## AlYZn4 in #191
PBEsol results
theoretical electronic band gap: 0.00 eV

## Mg2P4SiSn in #82
HSEsol results
theoretical electronic band gap: 2.25 eV

## NiPtRu2 in #65, (100) biaxial strain, ε = +1.6%
LDA results
theoretical electronic band gap: 0.00 eV

## NaSrInF6 in P312
DD-r2SCANH results
theoretical electronic band gap: 11.61 eV

## Au3Pt in #12, (001) biaxial strain, ε = +1.2%
SG4 results
theoretical electronic band gap: 0.00 eV

## AlBN2 in #8
LDA results
theoretical electronic band gap: 2.85 eV

## BMg3N3 in #194, (11-20) biaxial strain, ε = -0.5%
RS-DDH results
theoretical electronic band gap: 3.18 eV

## MgTe3Zn2 in #36
r2SCAN+SOC results
theoretical electronic band gap: 1.85 eV

## Ba4BrI4P in #12, (100) biaxial strain, ε = +0.8%
HSE06 results
theoretical electronic band gap: 2.42 eV

## AgSb in #38
r2SCAN results
theoretical electronic band gap: 0.00 eV

## AlCdGaS2SeTe in #1, using the MgGaAlSeS2Te cell parameters
r2SCAN+SOC results
theoretical electronic band gap: 2.06 eV

## CuAlSnS4 in I-4
HISS results
theoretical electronic band gap: 3.13 eV

## palmierite-type Ba3Nb2O8 in R-3m, -1% biaxial strain in the (10-10) plane
DSH results
theoretical electronic band gap: 7.61 eV

## Ir5Pt3 in P4/mmm
HSE06 results
theoretical electronic band gap: 0.00 eV

## AlAsGaInP2 in #8
HSE06 results
theoretical electronic band gap: 1.75 eV

## rutile SnO2 in P42/mnm, +1.6% uniaxial strain along [110]
HISS results
theoretical electronic band gap: 4.28 eV
measured: unstrained SnO2 (rutile, P42/mnm): band gap 3.8 eV (powder, UV-vis-NIR diffuse reflectance)

## Rh3Pt in Pm-3m
PBEsol results
theoretical electronic band gap: 0.00 eV

## Ag4PdSr in #216
HSE06 results
theoretical electronic band gap: 0.00 eV

## HfNZr2 in #71
rev-vdW-DF2 results
theoretical electronic band gap: 0.00 eV

## L-FMg2N
HSE06 results
theoretical electronic band gap: 3.59 eV

## CuHfMnRh in #216, using the HfMnIrRh cell parameters
HSE06 results
theoretical electronic band gap: 0.00 eV

## Ag2HgPbTe4 in #121
r2SCAN+SOC results
theoretical electronic band gap: 0.00 eV

## HgZn5S3Se3 in P3m1
r2SCANh results
theoretical electronic band gap: 1.86 eV

## ordered Ta0.25Nb0.75B in #8
r2SCAN+SOC results
theoretical electronic band gap: 0.00 eV